Computed values

formula & symmetry & system & expt. & theory & remark & result \\
\hline
Al$_{2}$Y$_{4}$O & I4/mmm, tetragonal & in the unit cell of Y$_{4}$In$_{2}$O & - & HSE12 & doubtful: the average over energy may be far from the value at the Fermi level itself, and can even change the other way & density of states within about 0.2 eV of the Fermi level 0.179 states/eV per atom \\
CdMgO$_{2}$ & R3m, rhombohedral & - & - & DFT-r2SCAN & - & mean electron mass 0.24 electron masses \\
titanite-type CaSi2O5 & C2/c & - & CaSi2O5 (P-1): formation enthalpy -2483 kJ/mol, or -3.217 eV per atom (by high-temperature oxide melt calorimetry) & MS1 & - & energy of formation -2.96 eV per atom \\
BiAs3S2Te4 & R3m & - & - & DFT (LDA) & - & volume 25.0 Å³ per atom \\
Mn$_{2}$BaAs$_{2}$O & P4/mmm, tetragonal & - & - & DFT-PBEsol & - & lattice constant a 4.039 Å; density 6.465 g/cm³; mean distance to the nearest neighbour 2.409 Å \\
Al$_{3}$P$_{2}$As & P3m1, trigonal & biaxial ε$_{∥}$ = +1.5%, (0001) plane & - & DFT-HSE06 & - & calculated band gap 2.15 eV \\
WMoPd4 & P4/mmm & - & - & EAM (force field) & without LO-TO splitting & top optical phonon 198 cm⁻¹ \\
Pd$_{3}$Mg$_{2}$Sb & P$\bar{3}$m1, trigonal & biaxial ε$_{∥}$ = +2.4%, (0001) plane & - & DFT-HSE06 & without LO-TO splitting & top optical phonon 260 cm⁻¹ \\
AcCsSSe & R3m, rhombohedral & - & - & DFT-PBEsol & without LO-TO splitting & top optical phonon 200 cm⁻¹ \\
YCuOTe & P4/nmm & at 5 GPa & - & PET-OMat-S (machine-learned potential) & - & volume 17.7 Å³ per atom \\
SnCoMn$_{2}$ & F$\bar{4}$3m, cubic & biaxial ε$_{∥}$ = +1%, (111) plane & - & DFT-PBEsol & doubtful & volume 13.1 Å³ per atom \\
Sc3InAlN5 & I4mm & - & - & DFT-r2SCAN & - & energy of formation -1.48 eV per atom \\
GaPd$_{2}$La & R$\bar{3}$m, rhombohedral & - & - & DFT-HSE06 & - & density of states within about 0.2 eV of the Fermi level 0.436 states/eV per atom; mean Fermi velocity 6.614 10⁵ m/s; shear modulus (Hill average) 30.37 GPa; Young's modulus (Hill average) 81.76 GPa; elastic constant C11 149.0 GPa; elastic constant C12 75.29 GPa \\
Pd9AgAu2 & P-3m1 & - & - & r2SCAN+SOC & - & energy of formation -0.07 eV per atom \\
Ga$_{2}$In$_{2}$AsP$_{2}$Sb & P2, monoclinic & biaxial ε$_{∥}$ = -2%, (100) plane & - & HISS & - & calculated band gap 1.06 eV \\
AgRu$_{2}$Mo & P4/mmm, tetragonal & - & - & MACE-MPA-0 (machine-learned potential) & - & energy of formation 0.31 eV per atom \\
Ag$_{2}$AuZr & I$\bar{4}$m2, tetragonal & - & - & PET-OMAD-S (machine-learned potential) & - & bulk modulus 129 GPa \\
Al$_{2}$LaSrSi$_{2}$ & P$\bar{3}$m1, trigonal & - & - & DFT-r2SCAN & doubtful & Drude plasma energy (in the basal plane) 3.370 eV \\
Ta$_{4}$CSb$_{2}$P & P$\bar{3}$m1, trigonal & - & - & DFT-HSE06 & - & volume 17.1 Å³ per atom \\
Al$_{3}$Co$_{5}$ & Im$\bar{3}$m, cubic & - & - & DFT-HSE06 & - & bulk modulus 76 GPa \\
TaSe2F & Imma & - & - & r2SCAN+rVV10 & - & density of states within about 0.2 eV of the Fermi level 0.187 states/eV per atom \\
Rh2PtCu2Al3 & Cmm2 & - & - & PET-MAD-S 1.6 (machine-learned potential) & - & volume 13.5 Å³ per atom \\
Zn$_{2}$RhV$_{5}$ & P$\bar{4}$m2, tetragonal & - & - & DFT-r2SCAN & - & volume 13.2 Å³ per atom \\
Li$_{5}$HF$_{4}$ & R$\bar{3}$m, rhombohedral & biaxial ε$_{∥}$ = +2%, (0001) plane & - & DFT-PBEsol & - & volume 8.3 Å³ per atom \\
BaBe2As2 & I4/mmm & - & - & MACE-MPA-0 (machine-learned potential) & - & energy of formation -0.62 eV per atom \\
PtWHf$_{2}$ & Fm$\bar{3}$m, cubic & - & - & MACE-MPA-0 (machine-learned potential) & - & energy of formation -0.51 eV per atom \\
InB$_{4}$Sb$_{5}$ & Imm2, orthorhombic & - & - & DFT (LDA) & - & calculated band gap 0.00 eV \\
Mg$_{3}$Hg$_{2}$S$_{2}$Te$_{3}$ & Imm2, orthorhombic & - & - & DFT-HSE06 & - & calculated band gap 1.11 eV \\
Ba2SSe & R-3m & - & - & DFT-HSE06 & - & calculated smallest direct gap 3.039 eV \\
MoSrF$_{6}$ & C2/m, monoclinic & (100) biaxial strain, ε$_{∥}$ = +1.5%, ε$_{⊥}$ = 0 & - & DFT-PBEsol & - & density of states within about 0.2 eV of the Fermi level 0.890 states/eV per atom; spin polarisation near the Fermi level 100 %; largest spin moment on one atom 1.645 μB; energy relative to the unstrained cell 1.787 meV/atom; mean in-plane stress, positive in tension 1.824 GPa \\
AlCuNiTi & F$\bar{4}$3m, cubic & - & - & DFT-HSE06 & - & energy of formation -0.49 eV per atom \\
Ca3Mg2Al & P4/mmm & - & - & PET-MAD-S 1.6 (machine-learned potential) & - & shear modulus (Hill average) 17.60 GPa; Young's modulus (Hill average) 43.81 GPa; elastic constant C11 39.58 GPa; elastic constant C12 20.55 GPa; elastic constant C13 25.14 GPa; elastic constant C33 36.52 GPa \\